Computed values

Li2Ga2S3O (space group Pc)
functional: SevenNet-0 (machine-learned potential)
shear modulus (Hill average): 21.32 GPa
Young's modulus (Hill average): 54.17 GPa
highest zone-centre vibration of the computed cell: 516.4 cm⁻¹
energy of mixing from LiGaO2 and LiGaS2 in the Pna21 structure: 31.44 meV/atom
Poisson's ratio (Hill average): 0.271
longitudinal speed of sound in a polycrystal: 4.698 km/s

Al3InN4 (space group P-43m)
functional: optB88-vdW
shear modulus (Hill average): 96.23 GPa
Young's modulus (Hill average): 242.2 GPa
energy of mixing from AlN and InN in the F-43m structure: 60.11 meV/atom
Poisson's ratio (Hill average): 0.259
Vickers hardness (empirical estimate): 14.53 GPa
longitudinal speed of sound in a polycrystal: 8.216 km/s

NbW3 (space group Cmmm)
functional: PET-MAD-S 1.6 (machine-learned potential)
shear modulus (Hill average): 99.84 GPa
Young's modulus (Hill average): 256.7 GPa
Poisson's ratio (Hill average): 0.285
longitudinal speed of sound in a polycrystal: 4.521 km/s
transverse speed of sound in a polycrystal: 2.477 km/s
elastic Debye temperature: 323.4 K

TaNb5N6 (space group R32)
functional: MACE-MPA-0 (machine-learned potential)
shear modulus (Hill average): 176.0 GPa
Young's modulus (Hill average): 461.4 GPa
elastic constant C11: 658.9 GPa
elastic constant C12: 277.2 GPa
elastic constant C13: 248.0 GPa
elastic constant C33: 796.3 GPa

Sc3InN4 (space group Pm-3m)
functional: LDA
shear modulus (Hill average): 149.4 GPa
Young's modulus (Hill average): 364.6 GPa
energy of mixing from ScN and InN in the Fm-3m structure: 65.37 meV/atom
Poisson's ratio (Hill average): 0.220
longitudinal speed of sound in a polycrystal: 8.626 km/s
transverse speed of sound in a polycrystal: 5.166 km/s

Rb4ClF3 (space group Pm-3m)
functional: GGA-PBEsol
shear modulus (Hill average): 11.70 GPa
Young's modulus (Hill average): 29.93 GPa
highest zone-centre vibration of the computed cell: 217.8 cm⁻¹
energy of mixing from RbF and RbCl in the Fm-3m structure: 90.17 meV/atom
Poisson's ratio (Hill average): 0.279
longitudinal speed of sound in a polycrystal: 3.341 km/s

MnFe2Ni9 (space group P4/mmm)
functional: PET-OMat-S (machine-learned potential)
shear modulus (Hill average): 93.89 GPa
Young's modulus (Hill average): 237.4 GPa
elastic constant C11: 241.8 GPa
elastic constant C12: 129.6 GPa
elastic constant C13: 131.4 GPa
elastic constant C33: 241.8 GPa

Sr2TeSe (space group P4/mmm)
functional: WC
shear modulus (Hill average): 24.86 GPa
Young's modulus (Hill average): 61.81 GPa
Poisson's ratio (Hill average): 0.243
longitudinal speed of sound in a polycrystal: 3.911 km/s
transverse speed of sound in a polycrystal: 2.279 km/s
elastic Debye temperature: 234.4 K

AgPt3Au2 (space group C2)
functional: EAM (force field)
shear modulus (Hill average): 43.89 GPa
Young's modulus (Hill average): 123.4 GPa
highest zone-centre vibration of the computed cell: 173.7 cm⁻¹
energy of mixing from Ag2Au and Pt2Au in the C2/c structure: 62.55 meV/atom
Poisson's ratio (Hill average): 0.406
longitudinal speed of sound in a polycrystal: 3.788 km/s

Ti2N2O (space group Cmc2_1)
functional: MACE-MPA-0 (machine-learned potential)
shear modulus (Hill average): 25.72 GPa
Young's modulus (Hill average): 68.69 GPa
Poisson's ratio (Hill average): 0.335
longitudinal speed of sound in a polycrystal: 6.138 km/s
transverse speed of sound in a polycrystal: 3.056 km/s
elastic Debye temperature: 398.2 K

Mg2CdCl6 (space group P-31m)
functional: PBEsol+D3(BJ)
shear modulus (Hill average): 13.48 GPa
Young's modulus (Hill average): 34.43 GPa
highest zone-centre vibration of the computed cell: 322.2 cm⁻¹
Poisson's ratio (Hill average): 0.277

Al3GaP2As2 (space group Pm)
functional: GGA-PBEsol
shear modulus (Hill average): 43.66 GPa
Young's modulus (Hill average): 110.6 GPa
energy of mixing from Al2PAs and Ga2PAs in the Pmn21 structure: -0.626 meV/atom
Poisson's ratio (Hill average): 0.266
Vickers hardness (empirical estimate): 6.592 GPa
longitudinal speed of sound in a polycrystal: 6.265 km/s

cuprite (Cu2O)
functional: r²SCAN
shear modulus (Hill average): 7.35 GPa
Young's modulus (Hill average): 21.62 GPa
elastic constant C11: 139.0 GPa
elastic constant C12: 121.3 GPa
elastic constant C44: 6.49 GPa
Poisson's ratio (Hill average): 0.472
measured: shear modulus 10.35 GPa (Cu2O type, Hill average from single-crystal elastic constants, ultrasonic pulse), Young's modulus 30.12 GPa, C11 121 GPa (cuprite, simple cubic, quoted earlier experiment), C12 105 GPa (cuprite, simple cubic, quoted earlier experiment), C44 12.1 GPa (pulse-echo), Poisson's ratio 0.454 (single crystal, ultrasonic)

Au2MgZnPt8 (space group Cm)
functional: PET-OMAD-S (machine-learned potential)
shear modulus (Hill average): 54.12 GPa
Young's modulus (Hill average): 149.4 GPa
highest zone-centre vibration of the computed cell: 280.8 cm⁻¹
energy of mixing from AuMgPt4 and AuZnPt4 in the P-6 structure: 0.374 meV/atom
Poisson's ratio (Hill average): 0.380
longitudinal speed of sound in a polycrystal: 3.887 km/s

In3Ga2P4As (space group R3m)
functional: PET-OMat-S (machine-learned potential)
shear modulus (Hill average): 34.16 GPa
Young's modulus (Hill average): 86.25 GPa
elastic constant C11: 110.2 GPa
elastic constant C12: 37.85 GPa
elastic constant C13: 30.53 GPa
elastic constant C33: 126.9 GPa

TiS3 (space group P2_1/m)
functional: LDA
shear modulus (Hill average): 27.12 GPa
Young's modulus (Hill average): 68.69 GPa
Poisson's ratio (Hill average): 0.266